We ran r2SCAN+rVV10 shifted to the HSE06 gap on KRaCl3 [R-3] and found that its static refractive index n(0) is 1.58, its electronic part of the relative permittivity (ε$_{el}$) is 2.51, its RI at 589 nm is 1.60, its long-wavelength Δn is 0.012, its refractive-index anisotropy at 589 nm is 0.013 and its Abbe number V$_{d}$ is 47.
We ran r2SCAN+rVV10 shifted to the HSE06 gap on orthorhombic C$_{5}$H$_{5}$NO$_{4}$S [P2$_{1}$2$_{1}$2$_{1}$] and found that its static refractive index n(0) is 1.76, its electronic part of the relative permittivity (ε$_{el}$) is 3.10, its RI at 589 nm is 1.80, its long-wavelength Δn is 0.306, its refractive-index anisotropy at 589 nm is 0.342 and its Abbe number V$_{d}$ is 29.
When tetragonal Hf$_{2}$CuSb$_{3}$ [P$\bar{4}$m2] is calculated with DFT (r2SCAN), the average Bader charge of Hf is 1.50 e, the average Bader charge of Cu is -0.29 e and the average Bader charge of Sb is -0.90 e.
When monoclinic Ca$_{2}$Zn$_{2}$P$_{3}$ [C2/m] is calculated with DFT (r2SCAN), the effective hole mass parallel to b is 0.20 m₀, the hole mass 5° off the ab-plane normal is 0.61 m₀ and the hole effective mass m$_{h}$* at 5° from [100] is 4.7 m₀.
We ran DFT (r2SCAN) on trigonal Mg$_{2}$Pd$_{3}$In [P$\bar{3}$m1] and found that its palladium 4d occupation number per atom is 9.5, its occupied Pd 4d band center relative to the Fermi level is -3.22 eV, its indium 5s occupation number per atom is 1.2, its occupied In 5s band center relative to the Fermi level is -6.42 eV, its indium 5p occupation number per atom is 2.6 and its occupied In 5p band center relative to the Fermi level is -3.27 eV.
When orthorhombic LaMg$_{2}$MnN$_{4}$ [Pmn2$_{1}$] is calculated with hybrid DFT (HSE06), the calculated min. direct gap is 2.13 eV.
We ran DFT (r2SCAN) on Y2Co3Ga9 [Cmcm] and found that its atomic volume is 15 Å³ per atom.
We ran r2SCAN+rVV10 on C9H6N2O3 [P21/c] and found that its carbon 2p occupation number per atom is 2.7, its mean energy of the filled carbon 2p states measured from the valence band edge is -5.27 eV, its hydrogen 1s occupation number per atom is 0.7, its mean energy of the filled hydrogen 1s states measured from the valence band edge is -6.17 eV, its oxygen 2p occupation number per atom is 4.4 and its mean energy of the filled oxygen 2p states measured from the valence band edge is -3.85 eV.
We ran DFT (r2SCAN) on LaSc4Ga5 [P4/mmm] and found that its ratio of absorption cross-section to particle volume for a small sphere suspended in water at wavelengths of 400 to 700 nm is 14 μm²/μm³ and its ratio of absorption cross-section to particle volume for a small sphere suspended in water at wavelengths of 700 to 1350 nm is 4.0 μm²/μm³.
We ran DFT (r2SCAN) on tetragonal La$_{2}$MgRh$_{3}$P$_{4}$ [P$\bar{4}$m2] and found that its mean imaginary dielectric constant ε₂ due to interband transitions at wavelengths of 800 to 2500 nm is 22.
When AgTaF6 [P42/mcm] is calculated with DFT (r2SCAN), the CBM effective mass is 1.20 m₀.
We ran DFT (r2SCAN) on orthorhombic BaPt$_{2}$Si$_{2}$ [Fddd] and found that its imaginary dielectric function ε$_{2}$ (interband only) at 0.5 eV is 73, its imaginary dielectric function ε$_{2}$ (interband only) at 0.75 eV is 44, its imaginary dielectric function ε$_{2}$ (interband only) at 1 eV is 32, its imaginary dielectric function ε$_{2}$ (interband only) at 1.25 eV is 22, its imaginary dielectric function ε$_{2}$ (interband only) at 1.5 eV is 16 and its imaginary dielectric function ε$_{2}$ (interband only) at 2 eV is 12.
When trigonal PbHgMnCl$_{6}$ [P$\bar{3}$1c] is calculated with r2SCAN+U+rVV10 shifted to the HSE06 gap, the ordinary index n$_{o}$ at 589 nm (E ⊥ c) is 2.06 and the refractive index for 589 nm light polarised parallel to the c-axis is 2.04.
We ran DFT (r2SCAN) on BaPdGaAl [R3m] and found that its Drude plasma energy ħΩ_p is 4.56 eV, its root-mean-square Fermi velocity is 5.71 ×10⁵ m/s, its λ × ρ$_{0}$ is 15.5 ×10⁻¹⁶ Ω m², its smallest principal plasma frequency is 2.57 eV, its maximum plasma energy ħω_p is 5.28 eV and its ρ$_{0λ}$ along the best axis is 12.4 ×10⁻¹⁶ Ω m².
We ran DFT (r2SCAN) on tetragonal SrZnGe$_{3}$ [I4mm] and found that its imaginary dielectric function ε$_{2}$ (interband only) at 3 eV is 20 and its imaginary dielectric function ε$_{2}$ (interband only) at 5 eV is 6.4.
When TbInO3 [P63cm] is calculated with DFT (r2SCAN), the m$_{e}$* (DOS) is 0.38 m₀, the electron effective density of states (Nc) at 300 K is 6e+18 cm^-3, the spacing of the two lowest CBs is 0.90 eV, the hole mass is 2.6 m₀, the hole density-of-states effective mass is 8.0 m₀ and the valence band effective density of states N$_{v}$ at 300 K is 5.7e+20 cm^-3.
When tetragonal HfZr$_{5}$Ru$_{4}$ [P4/mmm] is calculated with DFT (r2SCAN), the formation energy from the elements is -0.6 eV/atom.
When Ba2GaTiSe5 [Cmc21] is calculated with r2SCAN+rVV10, the m$_{e}$* (DOS) is 0.39 m₀, the electron effective density of states (Nc) at 300 K is 6.1e+18 cm^-3, the energy separation to the next conduction band of the same spin is 0.35 eV, the hole mass is 5.4 m₀, the hole density-of-states effective mass is 11 m₀ and the valence band effective density of states N$_{v}$ at 300 K is 8.6e+20 cm^-3.
We ran r2SCAN+rVV10 on orthorhombic SnSe (tin monoselenide) [Fmm2] and found that its atomic volume is 29 Å³ per atom. In the lab, SnSe (Fm-3m) shows a volume of 27.27 Å³/atom (diffraction).
When orthorhombic Ti$_{3}$Al$_{2}$Sn [Cmmm] is calculated with DFT (r2SCAN), the elastic constant C$_{44}$ is 106 GPa, the elastic constant C$_{55}$ is 109 GPa and the elastic constant C$_{66}$ is 84.8 GPa.
We ran DFT (r2SCAN) on monoclinic Ni$_{2}$Bi$_{3}$Te [C2/m] and found that its ratio of absorption cross-section to particle volume for a small sphere suspended in water at wavelengths of 400 to 700 nm is 13 μm²/μm³ and its ratio of absorption cross-section to particle volume for a small sphere suspended in water at wavelengths of 700 to 1350 nm is 4.6 μm²/μm³.
When tetragonal Sn$_{4}$GeTe$_{5}$ [I4] is calculated with r2SCAN+rVV10, the ab-plane effective electron mass is 0.15 m₀ and the electron effective mass along c is 0.45 m₀.
When Ba4Mn3AmO12 [R-3m] is calculated with r2SCAN+U shifted to the HSE06 gap, the ordinary index n$_{o}$ at 589 nm (E ⊥ c) is 2.29 and the refractive index for 589 nm light polarised parallel to the c-axis is 2.39.
When rhombohedral CoPt$_{3}$Sb$_{8}$ [R$\bar{3}$] is calculated with DFT (r2SCAN), the Co–Sb nearest-neighbor distance is 2.57 Å and the Pt–Sb nearest-neighbor distance is 2.67 Å.
We ran DFT (r2SCAN) on rhombohedral Y$_{5}$Sc$_{3}$Se$_{8}$ [R$\bar{3}$m] and found that its formation energy from the elements is -1.9 eV/atom.
We ran DFT (r2SCAN) on tetragonal Y$_{2}$Co$_{4}$AlGe$_{3}$ [P$\bar{4}$m2] and found that its yttrium 4d occupation number per atom is 2.1, its occupied Y 4d band center relative to the Fermi level is -2.67 eV, its cobalt 3d occupation number per atom is 8.0, its occupied Co 3d band center relative to the Fermi level is -1.79 eV, its aluminum 3p occupation number per atom is 2.2 and its occupied Al 3p band center relative to the Fermi level is -3.61 eV.
When cubic HfCu$_{4}$Zn [F$\bar{4}$3m] is calculated with DFT (r2SCAN), the calculated energy gap including spin-orbit interaction is 0.00 eV.
When orthorhombic V$_{12}$CuAl$_{3}$ [Pmmm] is calculated with DFT (r2SCAN), the calculated band gap E$_{g}$ is 0.0 eV.
We ran DFT (r2SCAN) on orthorhombic Nb$_{12}$Sn$_{3}$Sb [Pmmm] and found that its elastic constant C$_{11}$ is 249 GPa, its elastic constant C$_{12}$ is 134 GPa, its elastic constant C$_{13}$ is 135 GPa, its elastic constant C$_{22}$ is 248 GPa, its elastic constant C$_{23}$ is 139 GPa and its elastic constant C$_{33}$ is 247 GPa.
We ran r2SCAN+rVV10 on Cs2Bi2PaS6 [C2/m] and found that its CBM effective mass is 1.20 m₀.
We ran DFT (r2SCAN) on NASICON Na$_{4}$Zr$_{2}$Si$_{3}$O$_{12}$ and found that its effective mass of holes in the a–b plane is 1.7 m₀ and its effective hole mass along the crystallographic c axis is 6.7 m₀.
When orthorhombic HfPdAl [Pnma] is calculated with DFT (r2SCAN), the imaginary dielectric function ε$_{2}$ (interband only) at 3 eV is 9.1 and the imaginary dielectric function ε$_{2}$ (interband only) at 5 eV is 9.3.